Within PET-OMat-S (machine-learned potential), bismuth oxysulphide (Bi2O2S) [Pnnm, No. 58] (pressurized to 1.5 GPa) (remark: doubtful: the cell's symmetry or starting geometry may have kept it from a lower structure) is found to have a volume of 17.8 Å³/atom.

As measured, GaN (P63mc) has a formation enthalpy of -130 kJ/mol (a quantity whose measured values have been debated). rock salt gallium mononitride was studied in PET-OMAD-S (machine-learned potential), where its formation energy equals -0.18 eV/atom.